Task: estimate the DFT (PBEsol) result for BaSrZr2O6 (space group P4/mmm).
Answer: V/N 14 A^3/atom

Task: estimate the DFT (PBEsol) result for LaCd₃ (space group Fm3̄m) (at 3 GPa).
Answer: V/N 23 A^3/atom

Task: estimate the DFT (PBEsol) result for InAlNAs (space group R3m).
Answer: V/N 19 A^3/atom

Task: estimate the SevenNet-0+D3(BJ) (machine-learned potential) result for ordered Zr₀.₇₅Hf₀.₂₅O₂ (space group P4̄m2).
Answer: V/N 11 A^3/atom

Task: estimate the DFT (PBEsol) result for B₅P₃As₂ (space group R3m) (uniaxial strain ∥ [0001]: -1.5%).
Answer: V/N 12 A^3/atom

Q: What does DFT (PBE) give for K2LiOs2O6 (space group R-3)?
A: The V/N is 14 A^3/atom.

Task: estimate the DFT (PBE) result for Sr₂NF (space group R3̄m).
Answer: V/N 19 A^3/atom

Task: estimate the GFN1-xTB (tight binding) result for SnGeSi₄ (space group Cm) (uniaxial strain ∥ [100]: +2.4%).
Answer: V/N 26 A^3/atom

Task: estimate the DFT (PBEsol) result for Ca₃Zr₃In₂N₂ (space group P4̄m2).
Answer: V/N 20 A^3/atom

Task: estimate the PET-OMat-S (machine-learned potential) result for ScIn₂AlN₄ (space group Fmmm).
Answer: V/N 12 A^3/atom

Task: estimate the DFT (PBE) result for ordered Sn₀.₇₅Si₀.₂₅O₂ (space group R3̄).
Answer: V/N 11 A^3/atom

Q: What does DFT (PBEsol) give for Ta₃AlC₂ MAX phase (uniaxial strain ∥ [0001]: +2%)?
A: The V/N is 13 A^3/atom.
Measurements on unstrained Ta3AlC2 (P63/mmc) find a volume of 13.32 Å³/atom (293 K, diffraction).